Simulation summary

| formula | symmetry | case | functional | remark | result | experiment |
|---|---|---|---|---|---|---|
| ordered Sr$_{0.5}$Ca$_{0.5}$Zr$_{0.5}$Ti$_{0.5}$O$_3$ | I$\bar{4}$, #82 | - | DFT-HSE06 | doubtful: it includes the strain energy of another functional's geometry | energy of mixing from Sr2ZrTiO6 and Ca2ZrTiO6 in the I4/m structure 3.232 meV/atom | - |
| FeCoSi4 | C2/m | (001) surface, 12.9 Å film | DFT-PBEsol | doubtful | surface energy 2.25 J/m² | - |
| BiSb$_7$ (bismuth antimonide) | R3m, #160 | neutral Sb vacancy (V$_\text{Sb}$) (site 2 of 3), 32-atom supercell, Sb-rich conditions | PBE+D3(BJ) | doubtful: it includes the strain energy of another functional's geometry | defect formation energy 1.96 eV | - |
| ordered Ga$_{0.2}$Al$_{0.8}$P | I$\bar{4}$m2, #119 | (100) surface, 7.8 Å slab | DFT-HSE06 | - | theoretical smallest direct gap 2.523 eV | - |
| KScO$_2$ (potassium scandium oxide) | R$\bar{3}$m, #166 | (11$\bar{2}$0) surface, 7.9 Å slab | DFT-PBEsol | - | electron affinity 0.36 eV | - |
| Ti$_2$N (titanium nitride) | R$\bar{3}$m, #166 | (11$\bar{2}$0) surface, 7.5 Å slab | DFT-PBEsol | - | mean distance to the nearest neighbour 1.989 Å; distance between the film's outermost nuclei 5.911 Å; shortest distance between two atoms 1.922 Å | - |
| ordered CdTe$_{0.75}$Se$_{0.25}$ | R3m, #160 | neutral Cd vacancy (V$_\text{Cd}$) (site 2 of 2), -3% biaxial (111) strain, 32-atom supercell, elemental reference states | SevenNet-l3i5 (machine-learned potential) | - | defect formation energy 0.96 eV | - |
| ordered Cd$_{0.5}$Zn$_{0.5}$Te | P3m1, #156 | - | DFT-PBE | - | lattice constant a 4.513 Å; lattice constant c 7.459 Å | - |
| Mn-Fe-Ni compound MnFeNi | I4mm, #107 | - | DFT-PBEsol | doubtful | lattice constant a 2.427 Å; lattice constant c 10.60 Å; density 9.016 g/cm³; mean distance to the nearest neighbour 2.427 Å; shortest distance between two atoms 2.427 Å | - |
| Si$_4$GeC | Pm, #6 | - | DFT-PBEsol | - | lattice constant a 7.467 Å; lattice constant b 3.192 Å; lattice constant c 8.396 Å | - |
| 3R-WS$_2$ | R3m, #160 | two-dimensional crystal, 3L | r²SCAN+D3(BJ) | doubtful | electron affinity 3.96 eV | - |
| ordered ZnS$_{0.6}$Se$_{0.2}$Te$_{0.2}$ | Cm, #8 | neutral Te on the S site (Te$_\text{S}$) (site 2 of 3), simulation box of 30 atoms | DFT-r2SCAN | - | theoretical widest gap near the Fermi level 0.820 eV; theoretical gap between filled and empty levels 0.820 eV | - |
| CuPt-ordered Al$_{0.5}$Ga$_{0.5}$As | R3m, #160 | - | DFT-PBE | - | lattice constant a 4.068 Å; lattice constant c 19.92 Å; density 4.303 g/cm³; mean distance to the nearest neighbour 2.487 Å; shortest distance between two atoms 2.484 Å | - |
| orthorhombic BaSrFe4P3Br3 | Amm2 | - | DFT-PBEsol | - | energy of formation -0.65 eV per atom | - |
| ordered AlP$_{0.25}$As$_{0.5}$Sb$_{0.25}$ | R3m, #160 | - | SevenNet-0 (machine-learned potential) | without LO-TO splitting | top optical phonon 416 cm⁻¹ | - |
| C49 TiSi$_2$ | - | (100) surface, 7.0 Å slab | DFT (LDA) | - | work function 4.44 eV | TiSi2 (Fddd): work function = 4 eV (approximate mid-value of reported values) |
| chalcopyrite CuBS$_2$ | - | (110) surface, 7.0 Å slab | revTPSS | - | electron affinity 3.86 eV | - |
| chalcopyrite GaCuSe$_2$ | - | (110) surface, 7.9 Å slab | PW91 | - | theoretical smallest direct gap 1.272 eV | bulk GaCuSe2 (chalcopyrite, I-42d): band gap = 1.7 eV (direct) |
| ordered KTa$_{0.5}$Nb$_{0.5}$O$_3$ | Pm, #6 | Hf on the Nb site (Hf$_\text{Nb}$), 1/4 substitution | HSEsol | doubtful: the moment doesn't fit the electron count, so bands are partly filled on this k-mesh | theoretical widest gap near the Fermi level 3.085 eV; theoretical gap between filled and empty levels 0.000 eV; net spin moment of the cell 0.500 μB; largest spin moment on one atom 0.071 μB | undoped KTa0.5Nb0.5O3 (alloy): band gap = 3.6 eV |
| Al$_5$Sb$_4$Bi | I$\bar{4}$m2, #119 | Sn on the Bi site (Sn$_\text{Bi}$), 1/5 substitution | DFT-PBE | - | lattice constant a 4.420 Å; lattice constant c 31.37 Å; mean distance from the doped site to its 4 nearest neighbours 2.663 Å; change in volume per atom -0.255 % | - |
| Mo$_3$CrN$_4$ (molybdenum chromium nitride) | P$\bar{3}$m1, #164 | (10$\bar{1}$0) surface, 7.4 Å slab | DFT-r2SCAN | doubtful | surface energy 2.31 J/m² | - |
| Co3Ni2 | C2/m | (001) surface, 7.7 Å film | DFT-PBEsol | - | net moment 1.33 μB per atom | - |
| Sc3In3GaN7 | Cm | neutral In vacancy (site 1 of 3), 42-atom cell | DFT-PBEsol | - | mean outward shift of the defect site's first shell of neighbours 0.139 Å; largest shift of a host atom 0.181 Å | - |
| monoclinic HfO$_2$ | - | (010) surface, 5.2 Å slab | DFT-PBE | doubtful: it includes the strain energy of another functional's geometry | surface energy 2.48 J/m² | - |
| tetragonal LaVO4 | I41/amd | - | DFT-PBEsol | - | volume 15.0 Å³ per atom | LaVO4 (P21/c): volume = 13.90 Å³/atom (293 K, diffraction) |
| TiTaC$_2$ (titanium tantalum carbide) | R$\bar{3}$m, #166 | vanadium on the Ta site, 1/7 substitution | DFT-PBEsol | - | lattice constant a 3.078 Å; lattice constant c 15.05 Å; mean distance from the doped site to its 6 nearest neighbours 2.149 Å; change in volume per atom -1.404 % | - |
| NbWS$_4$ (niobium tungsten sulfide) | P$\bar{6}$m2, #187 | P on the S site (P$_\text{S}$) (next to 3 W), 2.78% P-doped | PBE+D3(BJ) | - | lattice constant a 3.229 Å; lattice constant c 11.94 Å; mean distance from the doped site to its 3 nearest neighbours 2.429 Å; change in volume per atom -0.163 % | - |
| ordered MoSe$_{1.75}$S$_{0.25}$ | R3m, #160 | two-dimensional crystal, number of layers: 1 | PBE+D3(BJ) | doubtful | electron affinity 3.74 eV | - |
| Zn6S5Te | Cm | - | DFT-PBE | - | theoretical widest gap near the Fermi level 0.778 eV; theoretical gap between filled and empty levels 0.778 eV | - |
| MoGeSi | I4mm, #107 | (110) surface, 11.5 Å slab | DFT-PBEsol | - | work function 4.27 eV | - |
| Cd$_3$SeS$_2$ | Cmc2$_1$, #36 | (110) surface, 6.3 Å slab | DFT-PBEsol | - | electron affinity 4.06 eV | - |
| InAs | - | (110) film, about 9 Å thick, with Sb for the outermost As | DFT-PBE | - | electron affinity 3.79 eV | - |